First-principles data

NaLiCaI₄ (space group Pnma) by HSE06 -> calculated lowest direct bandgap 4.99 eV
Cd₆Zn(SH)S₆Cl (space group Pmn2₁) by HSE06 -> calculated lowest direct bandgap 2.40 eV, calculated band gap in the presence of spin-orbit coupling 2.39 eV
zinc-blende magnesium selenide (space group F4̄3m) by HSE06 -> calculated lowest direct bandgap 3.67 eV, calculated band gap in the presence of spin-orbit coupling 3.53 eV [experiment: band gap 4.0 eV (zincblende)]
LiSr₂(SO₄)₂(OH) (space group P1) by PBEsol -> calculated lowest direct bandgap 4.83 eV
Ac₄Be₃O₉ (space group P2₁) by HSE06 -> calculated lowest direct bandgap 5.04 eV, calculated band gap in the presence of spin-orbit coupling 4.90 eV
Li₃Ga₃As₄O₁₂ (space group I4̄3d) by HSE06 -> calculated lowest direct bandgap 5.49 eV
Li₂PbSiO₄ (space group I4̄2m) by HSE06 -> calculated lowest direct bandgap 4.56 eV, calculated band gap in the presence of spin-orbit coupling 3.76 eV
MgAgAs-type ErPdSb by HSE06 (remark: 4f levels left out) -> calculated lowest direct bandgap 1.28 eV, calculated band gap in the presence of spin-orbit coupling 0.36 eV [experiment: band gap 0.28 eV (polycrystal, Arrhenius slope of high-temperature resistivity)]
Os2As3Se (space group C2/m) by HSE06 -> calculated lowest direct bandgap 0.97 eV, calculated band gap in the presence of spin-orbit coupling 0.79 eV
LiAlC (space group F4̄3m) by HSE06 -> calculated lowest direct bandgap 4.41 eV
LiReO₂F₄ (space group P4̄2₁m) by HSE06 -> calculated lowest direct bandgap 5.01 eV
Ba₃PtZrSe₄S₂ (space group Cc) by HSE06 -> calculated lowest direct bandgap 2.36 eV
β-AuSe (space group C2/m) by HSE06 -> calculated lowest direct bandgap 1.35 eV
InGaTe2 (space group Pnma) by HSE06 -> calculated lowest direct bandgap 1.12 eV, calculated band gap in the presence of spin-orbit coupling 1.00 eV
Sr5Bi2Te2 (space group R-3m) by HSE06 -> calculated lowest direct bandgap 2.09 eV, calculated band gap in the presence of spin-orbit coupling 1.47 eV
Bi2ZnO4 (space group P42/mbc) by HSE06 -> calculated lowest direct bandgap 3.58 eV
BaMgZnSe₃ (space group Cmcm) by HSE06 -> calculated lowest direct bandgap 2.96 eV
KAgPaAsSe2 (space group Cmcm) by HSE06 -> calculated lowest direct bandgap 1.52 eV, calculated band gap in the presence of spin-orbit coupling 1.17 eV
LiCa₂IBr₂ClF (space group P2₁/m) by HSE06 -> calculated lowest direct bandgap 4.49 eV
tin tungstate (space group P2₁/c) by HSE06 -> calculated lowest direct bandgap 3.17 eV, calculated band gap in the presence of spin-orbit coupling 3.10 eV [experiment: SnWO4 (β, P213): optical gap 2.91 eV (powder, microcubes)]
Bi3O4Cl (space group P2/c) by HSE06 -> calculated lowest direct bandgap 3.59 eV, calculated band gap in the presence of spin-orbit coupling 3.27 eV [experiment: Bi3O4Cl (C2/c): band gap 3.16 eV (powder, optical absorption edge)]
Sc2TiO5 (space group Cmcm) by HSE06 -> calculated lowest direct bandgap 5.01 eV
Be₃SiPS₂Cl₃ (space group C222) by HSE06 -> calculated lowest direct bandgap 3.97 eV
AgScHfSe4 (space group P4122) by HSE06 -> calculated lowest direct bandgap 1.31 eV, calculated band gap in the presence of spin-orbit coupling 1.18 eV, crystallographic density D_x 6.07 g/cc, ΔE vs. competing phases -8 meV atom⁻¹
barium hydride (space group Fm3̄m) by HSEsol -> calculated lowest direct bandgap 2.82 eV, crystallographic density D_x 3.77 g/cc, ΔE vs. competing phases 43 meV atom⁻¹ [experiment: BaH2 (orthorhombic, Pnma): density 4.16 g/cm³ (298 K)]
ZnAl3GeN5 (space group C2221) by HSE06 -> calculated lowest direct bandgap 4.37 eV
MgCd2BeS4 (space group C2221) by HSE06 -> calculated lowest direct bandgap 3.34 eV, calculated band gap in the presence of spin-orbit coupling 3.33 eV, crystallographic density D_x 3.58 g/cc, ΔE vs. competing phases 68 meV atom⁻¹
Bi₂TeO₆ (space group Cmce) by HSE06 -> calculated lowest direct bandgap 2.86 eV, calculated band gap in the presence of spin-orbit coupling 2.82 eV
Ba₃CaMgSi₂N₆ (space group Fdd2) by HSE06 -> calculated lowest direct bandgap 3.03 eV, calculated band gap in the presence of spin-orbit coupling 2.88 eV
GaSnSbO₆ (space group Pnc2) by HSE06 -> calculated lowest direct bandgap 3.32 eV
sodium oxide (space group Pnma) by HSE06 -> calculated lowest direct bandgap 3.49 eV
As₂Te₂S (space group R3̄m) by HSE06 -> calculated lowest direct bandgap 0.95 eV